DFT results

We ran r²SCAN+D3(BJ) on Sb substituting for Se (site 4 of 4) in 4H-NbSe2 (P-6m2) (1 in 24) and found that its substitution energy E_sub is 2.10 eV. When N substituting for O in ScOF (Pnma) (1 in 16) is calculated with DFT (PBEsol), the total magnetization of the cell is 1 μ_B and the largest single-site spin moment (m_max) is 0.691 μ_B. We ran TASK on a neutral Al vacancy in Al2O3 (Cm) (30-atom cell) and found that its total magnetization of the cell is 3 μ_B and its largest single-site spin moment (m_max) is 0.859 μ_B. We ran hybrid DFT (HSE06) on a neutral In interstitial (Inᵢ) in orthorhombic InGaBP₃ (Imm2, No. 44) (30 atoms per supercell) and found that its computed width of the largest electronic gap close to E_F is 0.476 eV and its computed occupied-unoccupied gap is 0.000 eV. We ran DFT (r2SCAN) on the (001) surface of tetragonal Ru₂CoAl₂ (I4/mmm, No. 139) (film thickness 14.0 Å) and found that its DOS within ~0.2 eV of E_F is 0.301 states/eV per atom, its spin polarisation near the Fermi level is 1.11 %, its largest single-site spin moment (m_max) is 2.247 μ_B and its m_L (most magnetic element) is 0.072 μ_B. We ran rev-vdW-DF2 on rhombohedral LaPtPdIn (R3m, No. 160) and found that its DOS within ~0.2 eV of E_F is 0.511 states/eV per atom and its average v_F is 5.789 10⁵ m/s. We ran hybrid DFT (HSE06) on an Al substitutional on Sn (AlSn) (site 4 of 4) in hexagonal Au₂InSn₃ (P-6m2, No. 187) (1/18 substitution) (remark: doubtful: it includes the strain energy of another functional's geometry) and found that its substitution energy E_sub is -0.08 eV. We ran DFT (PBEsol) on Mg4In5Ga (P-1) and found that its enthalpy of formation is -0.09 eV per atom. We ran hybrid DFT (HSE06) on a Cd substitutional on Mn (CdMn) in tetragonal Cs₂MnF₅ (P4/mmm, No. 123) (1/4 substitution) (remark: not the ground state) and found that its total magnetization of the cell is 11 μ_B and its largest single-site spin moment (m_max) is 3.691 μ_B. We ran hybrid DFT (HSE06) on the (010) surface of Ga3Al2As3Sb2 (Cm) (4.1 Å film) and found that its specific surface energy is 0.50 J/m². When tetragonal LaCoAs₂ (P4/nmm, No. 129) is calculated with DFT (r2SCAN), the unit-cell parameter a is 4.017 angstrom and the c is 10.09 angstrom. We ran DFT (PBEsol) on the (001) surface of tetragonal CrPd₄ (I4/m, No. 87) (film thickness 3.9 Å) (remark: not the ground state) and found that its total magnetic moment per atom is 0.63 μB/atom. When orthorhombic CdHfTiO₅ (Cmc2₁, No. 36) is calculated with DFT (PBEsol), the volume is 13.3 Å³ per atom. When a neutral Hg vacancy in HgMoO4 (C2/c) (24-atom cell, from the pure elements) is calculated with DFT (r2SCAN), the energy of formation is 3.94 eV. When monoclinic Pt₂ZnAu (C2/c, No. 15) is calculated with PET-OMAD-S (machine-learned potential), the B_0 is 200 GPa. We ran DFT (r2SCAN) on trigonal Ta₃TiC₂Sn₂ (P3m1, No. 156) and found that its unit-cell parameter a is 3.239 angstrom and its c is 13.64 angstrom. We ran PBEsol+DMFT on trigonal Ba₃RuFe₂O₉ (P-3m1, No. 164) and found that its maximum PM-phase persistent d-shell moment is 4.022 μ_B and its largest instantaneous d-shell magnetic moment is 4.154 μ_B. When an As substitutional on Si (AsSi) (site 2 of 3) in tetragonal ordered Ge₀.₄Si₀.₆ (I-4m2, No. 119) (1/18 substitution) is calculated with DFT (r2SCAN), the unit-cell parameter a is 3.908 angstrom, the c is 27.67 angstrom, the ⟨d_NN⟩ (dopant site, 4-fold coordination) is 2.440 angstrom and the per-atom volume change ΔV/V_0 is 0.096 %. When Hf3Cu4Si2 (P-62m) is calculated with DFT (PBEsol), the volume is 14.7 Å³ per atom. When orthorhombic ZrTa₂Ge₆ (C222, No. 21) is calculated with TPSS, the DOS within ~0.4 eV of E_F is 0.279 states/eV per atom. We ran PET-MAD-S 1.6 (machine-learned potential) on the neutral H interstitial (Hᵢ) in orthorhombic Au₈Ag₃In₂ (Cmmm, No. 65) (relative to the pure elements, supercell of 26 atoms) and found that its energy of formation is 0.64 eV. We ran DFT (r2SCAN) on Sr substituting for Lu in scheelite-type LuVO4 (I41/a) (1 in 4) (remark: doubtful) and found that its computed width of the largest electronic gap close to E_F is 2.896 eV. In experiments on undoped LuVO4 (I41/amd), the band gap is 3.87 eV (luminescence excitation spectra). We ran hybrid DFT (HSE06) on a neutral Se-on-Te antisite (site 1 of 3) in Cd3SeTe2 (P2) (24-atom cell) and found that its computed width of the largest electronic gap close to E_F is 1.288 eV and its computed occupied-unoccupied gap is 1.288 eV. We ran WC on the (100) surface of orthorhombic BaPtNiAl₅ (Imm2, No. 44) (film thickness 10.3 Å) and found that its DOS within ~0.2 eV of E_F is 0.546 states/eV per atom. We ran DFT (r2SCAN) on monoclinic Ta₃NbC (C2/m, No. 12) and found that its unit-cell parameter a is 19.51 angstrom, its length of lattice vector b is 3.197 angstrom, its c is 5.124 angstrom, its calculated density is 13.77 g cm⁻³, its average nearest-neighbor distance is 2.366 angstrom and its ∠(a, c) of the conventional cell is 102.2 degrees. When an Al substitutional on Mg (AlMg) in tetragonal Mg₄Pd₃In (P4/mmm, No. 123) (1/16 substitution) is calculated with hybrid DFT (HSE06), the DOS within ~0.4 eV of E_F is 0.288 states/eV per atom. When a neutral Ir vacancy in Ca4Ir (Pm-3m) (40-atom cell, Ca-rich) is calculated with hybrid DFT (HSE06) (remark: doubtful: it includes the strain energy of another functional's geometry), the energy of formation is -0.49 eV. When neutral Hf on the Ba site (HfBa) in rhombohedral BaHfAs₂ (R-3m, No. 166) (relative to the pure elements, supercell of 28 atoms) is calculated with DFT (r2SCAN), the energy of formation is 2.38 eV. When a vanadium substitutional on Fe in tetragonal FePt₃ (P4/mmm, No. 123) (1/8 substitution) is calculated with DFT (PBEsol), the substitution energy E_sub is -1.32 eV. When a Hf substitutional on Nb (Hf_Nb) (site 1 of 5) in trigonal Nb₅V₃C₃N₅ (P3m1, No. 156) (x_Hf = 5%) is calculated with r²SCAN+D3(BJ)-ATM, the DOS within ~0.4 eV of E_F is 0.509 states/eV per atom. We ran DFT (PBEsol) on trigonal ordered Mg₀.₅Hg₀.₅Te (P3m1, No. 156) and found that its enthalpy of formation is -0.48 eV per atom. We ran DFT-LDA on the (100) surface of rutile ruthenia (film thickness 6.7 Å) and found that its DOS within ~0.2 eV of E_F is 0.724 states/eV per atom.